rutile GeO2 (P4_2/mnm) was studied in PBE (remark: doubtful: it includes the strain energy of another functional's geometry), where its energy difference ΔE with respect to the Ima2 phase equals -52.40 meV atom⁻¹.
In2GaTe2S2 (Pm) (+2% uniaxial strain along [100]) was studied in PBE+D3(BJ), where its calculated band gap equals 0.00 eV.
A freestanding sheet of PdV2S4Se2 (constrained to the PdTa2S4Se2 lattice) was studied in PBE, where its work function Φ equals 5.67 eV.
MgHgSeTe (R3m) (-1.5% uniaxial strain along [1-100]) was studied in GW (G0W0 from PBEsol), where its calculated smallest direct gap equals 0.772 eV.
Within SevenNet-0 (machine-learned potential), FePt2Ni9 (Cmmm) (+4.5% biaxial strain in the (001) plane) is found to have a cell volume per atom of 11.9 A^3/atom.
LiGeNO (Pca2_1) (constrained to the LiSiNO lattice) was studied in HSE06@PBE, where its calculated smallest direct gap equals 5.416 eV.
Within PBE+SOC, HfTiCN (P3m1) (constrained to the HfZrCN lattice) is found to have a density of states N(E) averaged over approximately EF ± 0.2 eV of 0.445 states/eV per atom and an average Fermi velocity of 3.587 10⁵ m/s.
beta-SnSe (Cmcm) (-1% biaxial strain in the (010) plane) was studied in rev-vdW-DF2, where its maximum first-shell bond length around selenium equals 2.997 Å and its (010) out-of-plane strain equals 0.247 %.
Within PBE+U, SnNiF4 (C2/c) is found to have a largest single-site spin moment (m_max) of 1.840 μB.
Ag3AsO3 (R3c) was studied in PBE+D3, where its formation energy per atom equals -0.51 eV/atom.
Within PBEsol, MgGeN2 (P2_1/c) ((010)-plane biaxial strain: +1%) is found to have an energy relative to the unstrained structure of 1.298 meV atom⁻¹ and an average of the two in-plane principal stresses (tension taken as positive) of 1.959 GPa.
Ga2AlAs2Sb (Imm2) was studied in PBE0@PBE, where its calculated smallest direct gap equals 1.728 eV.
Within PBEsol, In2B2PBi3 (Pmm2) is found to have a cell volume per atom of 25.7 A^3/atom.
Ta3MoO6 (R3) was studied in PET-MAD-S 1.6 (machine-learned potential), where its cell volume per atom equals 11.3 A^3/atom.
HfZr3O8 (P-4m2) was studied in PBEsol (remark: doubtful), where its hole effective mass mh* harmonically averaged over directions equals 1.540 m_0.
trigonal Te ((0001)-plane biaxial strain: +0.5%) was studied in PBE (remark: without LO-TO splitting), where its highest optical phonon frequency at Γ equals 131 cm^-1. Experimentally, unstrained Te (P3221) has a highest zone-centre phonon of 141 cm⁻¹ (Raman at room temperature).
KBiSn2O6 (Amm2) (-2% uniaxial strain along [010]) was studied in LDA, where its me* equals 0.29 m_0.
Within PBEsol, LaCrGe2 (Cmcm) is found to have a density of states N(E) averaged over approximately EF ± 0.2 eV of 0.632 states/eV per atom, a spin polarization around the Fermi energy of -13.78 % and a largest single-site spin moment (m_max) of 2.725 μB.
Si2N2O (Cmc21) was studied in PBEsol, where its formation energy per atom equals -1.77 eV/atom. Measurements on it find a formation enthalpy of -888 kJ/mol, or -1.84 eV/atom (powder, 298.15 K, Knudsen-cell mass spectrometry).
ordered Sc0.5In0.5N (Cm) was studied in PBE, where its formation energy per atom equals -0.77 eV/atom.
Li2O (Fm-3m) was studied in PET-MAD-S 1.6 (machine-learned potential), where its cell volume per atom equals 8.0 A^3/atom. As measured, it has a volume of 8.26 Å³/atom (diffraction).
W3Mo5N8 (Pmm2) (Pmm2 order with 56% unlike pairs) was studied in r2SCAN, where its formation energy per atom equals -0.41 eV/atom.
Co2GaO3F (Pnma) was studied in PBE+U, where its total magnetic moment per atom equals 0.86 μB/atom.
AgCuF4 (P2_1/c) (+1.2% [001]/[010] shear strain) was studied in PBE+D3(BJ), where its energy relative to the unstrained structure equals -0.394 meV atom⁻¹ and its shearing stress equals 0.082 GPa.